DFT results

BaCu<sub>2</sub>GaS<sub>4</sub> [I-42m, No. 121] by GGA-PBEsol -> ΔH<sub>f</sub> -0.85 eV atom⁻¹
CaAu2SiSe4 [I222] by optB88-vdW -> ΔH<sub>f</sub> -0.64 eV atom⁻¹
C<sub>16</sub>H<sub>11</sub>BrO [P1, No. 1] by mBEEF (remark: doubtful: it includes the strain energy of another functional's geometry) -> ΔH<sub>f</sub> -0.11 eV atom⁻¹
ordered Cd<sub>0.8</sub>Hg<sub>0.2</sub>S<sub>0.2</sub>Te<sub>0.8</sub> [Cm, No. 8] by DFT-LDA (remark: doubtful: it includes the strain energy of another functional's geometry) -> ΔH<sub>f</sub> -0.34 eV atom⁻¹
Au<sub>8</sub>Li [I4/mmm, No. 139] by MACE-MPA-0 (machine-learned potential) -> ΔH<sub>f</sub> -0.16 eV atom⁻¹
Zr<sub>8</sub>Cr [I4/mmm, No. 139] by GGA-PBEsol -> ΔH<sub>f</sub> 0.12 eV atom⁻¹
ZrTaSiGe [Pmmm, No. 47] by MACE-MPA-0 (machine-learned potential) -> ΔH<sub>f</sub> -0.32 eV atom⁻¹
UNi<sub>2</sub> [Cmcm, No. 63] by GGA-PBEsol -> ΔH<sub>f</sub> -0.08 eV atom⁻¹ [expt.: UNi2 (P63/mmc): formation enthalpy -113.7 kJ/mol, or -0.3927 eV/atom (295 K, solution calorimetry in liquid aluminium)]
CuAlO<sub>2</sub> [I-42d, No. 122] by MACE-MPA-0 (machine-learned potential) -> ΔH<sub>f</sub> -2.02 eV atom⁻¹
Sb<sub>4</sub>N<sub>6</sub>Se [Pnnm, No. 58] by GGA-PBEsol (remark: doubtful: it relaxed to a cell whose proportions differ from the given one's by over 8%) -> ΔH<sub>f</sub> 0.90 eV atom⁻¹
MgCdScN [R3m, No. 160] by HSE (remark: doubtful: it includes the strain energy of another functional's geometry) -> ΔH<sub>f</sub> -0.13 eV atom⁻¹
MnRhNiZn [Pmmm, No. 47] by HSE (remark: doubtful: it includes the strain energy of another functional's geometry) -> ΔH<sub>f</sub> -0.43 eV atom⁻¹
NbMo [Pm-3m, No. 221] by HSE -> ΔH<sub>f</sub> -0.14 eV atom⁻¹
RuPd<sub>3</sub>Ir<sub>2</sub>Si<sub>3</sub> [Cm, No. 8] by r2SCAN+SOC -> ΔH<sub>f</sub> -0.49 eV atom⁻¹
Ga<sub>3</sub>PAs<sub>2</sub> [I-4m2, No. 119] by HSE -> ΔH<sub>f</sub> -0.48 eV atom⁻¹
VC [P6<sub>3</sub>/mmc, No. 194], starting from the NiAs-type structure by HSE (remark: doubtful: it includes the strain energy of another functional's geometry) -> ΔH<sub>f</sub> -0.32 eV atom⁻¹ [expt.: VC (NaCl-type, Fm-3m): formation enthalpy -100 kJ/mol]
TaTi<sub>3</sub>V<sub>6</sub>W<sub>2</sub> [R-3m, No. 166], R-3m-ordered, unlike-pair fraction 50% by GGA-PBEsol -> ΔH<sub>f</sub> -0.01 eV atom⁻¹
LuAsSb [P4/nmm] by GGA-PBEsol -> ΔH<sub>f</sub> -0.69 eV atom⁻¹
InFe<sub>5</sub>S<sub>8</sub> [C2/m, No. 12] by GGA-PBEsol -> ΔH<sub>f</sub> -0.48 eV atom⁻¹
VRu<sub>2</sub>TiN<sub>4</sub> [P3m1, No. 156] by TM (remark: doubtful: it includes the strain energy of another functional's geometry) -> ΔH<sub>f</sub> -0.39 eV atom⁻¹
Cs<sub>2</sub>NaSbO<sub>4</sub> [I-4, No. 82] by HSE -> ΔH<sub>f</sub> -1.58 eV atom⁻¹
YScZn<sub>6</sub> [P4/mmm, No. 123] by PET-MAD-S 1.6 (machine-learned potential) -> ΔH<sub>f</sub> -0.25 eV atom⁻¹
ordered Cd<sub>0.125</sub>Zn<sub>0.875</sub>Te [R3m, No. 160] by MACE-MPA-0 (machine-learned potential) -> ΔH<sub>f</sub> -0.49 eV atom⁻¹
La<sub>2</sub>Rh<sub>3</sub>Ag [R-3m, No. 166] by GGA-PBEsol -> ΔH<sub>f</sub> -0.52 eV atom⁻¹
ordered Y<sub>3</sub>Sc<sub>0.5</sub>In<sub>0.5</sub>N<sub>4</sub> [P2/m, No. 10] by GGA-PBEsol -> ΔH<sub>f</sub> -1.64 eV atom⁻¹
monoclinic K2Cd2STeSe [Cm] by DFT-LDA (remark: doubtful: it includes the strain energy of another functional's geometry) -> ΔH<sub>f</sub> -0.83 eV atom⁻¹
NbSiC<sub>2</sub> [R3m, No. 160] by r²SCAN -> ΔH<sub>f</sub> 0.02 eV atom⁻¹
BaSrHfS<sub>4</sub> [Cmmm, No. 65] by rev-vdW-DF2 -> ΔH<sub>f</sub> -2.12 eV atom⁻¹
Mg2ZrTiIr2Zn2 [P-4m2] by SevenNet-0 (machine-learned potential) -> ΔH<sub>f</sub> -0.51 eV atom⁻¹
Mg3Hg2Zn3S8 [P3m1] by PET-OMat-S (machine-learned potential) -> ΔH<sub>f</sub> -0.85 eV atom⁻¹
In<sub>2</sub>B<sub>2</sub>N<sub>3</sub>P [Imm2, No. 44] by PET-OMat-S (machine-learned potential) -> ΔH<sub>f</sub> 0.06 eV atom⁻¹
La<sub>3</sub>RhS<sub>2</sub> [I4/mmm, No. 139] by PET-OMat-S (machine-learned potential) -> ΔH<sub>f</sub> -1.64 eV atom⁻¹